Within SevenNet-l3i5 (machine-learned potential), Mn3AlB4 in Pmmm (+2% biaxial strain in the (001) plane) (remark: doubtful: it relaxed to a cell whose proportions differ from the given one's by over 8%) is found to have an energy relative to the unstrained cell of 7.936 meV/atom and a mean in-plane stress, positive in tension of 7.283 GPa.
cubic SrVO3 was studied in HSE06 hybrid DFT, where its computed band gap equals 0.00 eV.
Within r2SCAN+D3(BJ), C9H7As3 in P-1 is found to have a volume of 13.8 Å³ per atom.
Within DFT (PBEsol), Hf2V2SiGe in Fmm2 is found to have a volume of 15.8 Å³ per atom.
Within HSE06+D3(BJ), C2H2N2Se in Pnma is found to have a computed smallest direct gap of 2.623 eV and a hole mass (harmonic mean over directions) of 3.023 m_e.
Within DFT (PBEsol), AgCu in P4/mmm is found to have a volume of 14.1 Å³ per atom.
Within r2SCAN+D3(BJ), CsGeO6Cl in P312 (under uniaxial strain of -1.6% in the [11-20] direction) is found to have a mean electron effective mass of 0.72 electron masses.
Cr2Te3 in R-3 was studied in MS-B86bl, where its density of states within about 0.2 eV of the Fermi level equals 0.218 states/eV per atom, its spin polarisation near the Fermi level equals 80.30 % and its largest spin moment on one atom equals 3.220 μB. Experimentally, Cr2Te3 (P-31c) has an ordered moment of 2.1 μB (for Cr, neutron diffraction).
Within HSE06 hybrid DFT, Sr2MgTe3 in P-3m1 (P-3m1 order with 33% unlike pairs) is found to have a computed band gap of 2.41 eV.
Within DFT (PBEsol), In6PAs2Sb3 in Cm is found to have a formation energy of -0.11 eV per atom.
ZrTiSe4 in P2/m was studied in HSE06+D3(BJ), where its volume equals 22.0 Å³ per atom. In experiments on ZrTiSe4 (P2/m), the volume is 23.13 Å³/atom (diffraction).
DyRuNi in Imma ((100) biaxial strain, ε = -1.2%) was studied in DFT (PBEsol), where its volume equals 15.6 Å³ per atom.
Within r2SCAN+D3(BJ), GaB3N4 in Imm2 is found to have a longest distance from B to its first shell of neighbours of 1.585 Å.
Cd4Ga6O12S in I-43m was studied in DD-r2SCANH, where its computed smallest direct gap equals 4.576 eV and its median energy of the optical transitions equals 11.13 eV.
Pt2S2SeTe in P1 (ordered Cm structure with 46% unlike-atom pairs) was studied in mTASK, where its density of states within about 0.4 eV of the Fermi level equals 0.215 states/eV per atom.
Within PET-OMat-S (machine-learned potential), KTiTe2 in R3m is found to have a lowest optical phonon at the zone centre (negative if imaginary) of 86.78 cm⁻¹.
Within MS-B86bl, Sb2O3 in P63mc is found to have a mean electron effective mass of 0.43 electron masses.
Pt6GaSn in Fm-3m (at 9 gigapascals) was studied in PET-MAD-S 1.6 (machine-learned potential), where its volume equals 15.0 Å³ per atom.
Ti2TaC in P63/mmc (at 5 gigapascals) was studied in PBEsol+DMFT, where its largest lasting moment of a d shell in the paramagnet equals 0.083 μB, its largest instantaneous moment of a d shell equals 1.547 μB and its mass enhancement of the quasiparticles equals 1.071.
NbCu2CoAl2 in Pmma (+2% uniaxial strain along [010]) was studied in r2SCAN+rVV10, where its density of states within about 0.4 eV of the Fermi level equals 0.538 states/eV per atom, its energy relative to the unstrained cell equals 1.346 meV/atom and its uniaxial stress, positive in tension equals 1.285 GPa.
Within HSE06 hybrid DFT, K3TeO3F3 in R3 (+1.5% biaxial strain in the (0001) plane) is found to have a computed smallest direct gap of 4.703 eV, an energy relative to the unstrained cell of 1.295 meV/atom and a mean in-plane stress, positive in tension of 0.958 GPa.
Within DFT (PBEsol), TiTa2Al2 in P4/mbm is found to have a bulk modulus of 161 GPa.
Within DFT-LDA, TiV2NbO8 in P2/m (at 5 GPa) is found to have a computed band gap of 0.00 eV.
FeCo2Ni in I-4m2 ((001) biaxial strain, ε = -0.8%) was studied in PBEsol+DMFT, where its largest lasting moment of a d shell in the paramagnet equals 1.906 μB and its largest instantaneous moment of a d shell equals 2.415 μB.
Within DFT (PBEsol), Fe6GaTl in P4/mmm is found to have a lattice constant a of 3.743 Å, a lattice constant c of 7.214 Å, a density of 10.01 g/cm³, a mean distance to the nearest neighbour of 2.549 Å, a shortest distance from Tl to its first shell of neighbours of 2.646 Å and a longest distance from Tl to its first shell of neighbours of 2.684 Å.
Within LDA+U, CuSiF6 in P-31c is found to have a net magnetic moment of 0.12 μB per atom.
RuB in P-6m2 (+0.8% uniaxial strain along [11-20]) was studied in AM05, where its density of states within about 0.2 eV of the Fermi level equals 0.290 states/eV per atom and its mean Fermi velocity equals 6.396 10⁵ m/s.
Within r2SCAN+D3(BJ), C4H4N6S2 in C2/c (at 4 gigapascals) is found to have a volume of 9.7 Å³ per atom. In experiments on C4H4N6S2 (C2/c) at ambient pressure, the volume is 11.82 Å³/atom (293 K, diffraction).
CSi2 in P3m1 was studied in DFT-LDA, where its computed band gap equals 0.00 eV.
Within DFT (PBEsol), Pt2Ni3Al5 in P2/m (-2.4% uniaxial strain along [001]) is found to have a density of states within about 0.2 eV of the Fermi level of 0.352 states/eV per atom, an energy relative to the unstrained cell of 2.278 meV/atom and a uniaxial stress, positive in tension of -2.201 GPa.
LaAlWO6 in P312 was studied in GAM, where its formation energy equals -2.36 eV per atom.
Zr3PtNiAgAl3 in P-6 was studied in HSE06 hybrid DFT, where its density of states within about 0.4 eV of the Fermi level equals 0.438 states/eV per atom.